Simulation summary

Q: What does PBEsol give for GaAl4As5 (R3m) (+1.2% uniaxial strain along [0001])?
A: The cell parameter a is 4.006 Å, the c lattice constant is 49.74 Å, the volumetric mass density is 3.980 g/cm^3, the mean nearest-neighbor separation is 2.461 Å, the minimum first-shell distance around As is 2.459 Å and the longest As–neighbour distance in the first coordination sphere is 2.478 Å.

Q: What does PBE+D3(BJ) give for hafnium silicon selenide (HfSiSe) (P4/nmm)?
A: The cell parameter a is 3.575 Å, the c lattice constant is 8.264 Å, the volumetric mass density is 8.976 g/cm^3 and the mean nearest-neighbor separation is 2.661 Å.
Experiment gives it a = 3.63, c = 8.32 Å and a density of 8.65 g/cm³ (tetragonal, X-ray density).